First-principles data

Task: estimate the PET-OMAD-S (machine-learned potential) result for NiAs-type PtSn (P63/mmc, no. 194).
Answer: volume 20.0 Å³/atom
In the lab, it shows a volume of 19.81 Å³/atom (diffraction).

Task: estimate the r2SCAN meta-GGA result for HgPbSTe (R3m, no. 160) (2 GPa).
Answer: volume 32.9 Å³/atom

Q: What does PET-OMAD-S (machine-learned potential) give for C2N2Ta3W (Cm, no. 8) (-1.2% (100) biaxial strain)?
A: The volume is 10.5 Å³/atom.

Q: What does EDIP (force field) give for 4H-carborundum (+1% (11-20) biaxial strain)?
A: The volume is 10.5 Å³/atom.
Experimentally, unstrained SiC (24-layer polytype, R3m) has a volume of 10.37 Å³/atom (diffraction).

Task: estimate the RPBE+D3 result for zinc-blende gallium(III) antimonide (F-43m, no. 216).
Answer: volume 29.6 Å³/atom

Task: estimate the DFT (PBE) result for As2CoLi2Mn (P-4m2, no. 115) (ε_[100] = +1.6%, uniaxial) (remark: doubtful).
Answer: volume 15.2 Å³/atom

Q: What does DFT (PBEsol) give for BaMnSb2 (I4/mmm, no. 139) (remark: not the ground state)?
A: The volume is 28.7 Å³/atom.
Experiment gives it a volume of 31.22 Å³/atom (diffraction).

Q: What does DFT (PBE) give for Cu2HgSiS4 (I-4)?
A: The volume is 19.9 Å³/atom.

Task: estimate the MACE-MPA-0+D3(BJ) (machine-learned potential) result for Cd4Se4TeZn (R3m, no. 160) (ε_[0001] = +2%, uniaxial).
Answer: volume 29.0 Å³/atom

Task: estimate the MACE-MPA-0+D3(BJ) (machine-learned potential) result for GaIn3S2Se2 (R3m, no. 160).
Answer: volume 27.1 Å³/atom

Task: estimate the rSCAN result for In2GaAl2Sb5 (Cm) (-1.5% biaxial strain in the (001) plane).
Answer: volume 31.0 Å³/atom

Q: What does DFT (PBE) give for CsH6MnRb (F-43m, no. 216)?
A: The volume is 19.1 Å³/atom.

Task: estimate the MACE-MPA-0 (machine-learned potential) result for TaSbS5 (I4mm).
Answer: volume 35.5 Å³/atom

Task: estimate the MACE-MPA-0 (machine-learned potential) result for InSn3 (Pm-3m, no. 221).
Answer: volume 27.5 Å³/atom

Q: What does DFT-LDA give for TaMoN2 (P4/mmm)?
A: The volume is 10.0 Å³/atom.

Q: What does r2SCAN+D4 give for wurtzite AlN (P63mc) (+2% biaxial strain in the (0001) plane)?
A: The volume is 10.6 Å³/atom.
Experiment gives unstrained AlN (P63mc) a volume of 10.43 Å³/atom (diffraction).